## InO(OH) (space group Pmn2$_{1}$)
r2SCAN results
bulk modulus B: 133 GPa

## Ag$_{2}$InGaTe$_{4}$ (space group I$\bar{4}$)
r²SCAN+rVV10 results
bulk modulus B: 47 GPa

## orthorhombic MgSiN2 (space group Pna21)
PBEsol results
bulk modulus B: 178 GPa
experimental value: bulk modulus 184 GPa (powder)

## BaCaFeN2 (space group C2/m)
r2SCAN results
bulk modulus B: 57 GPa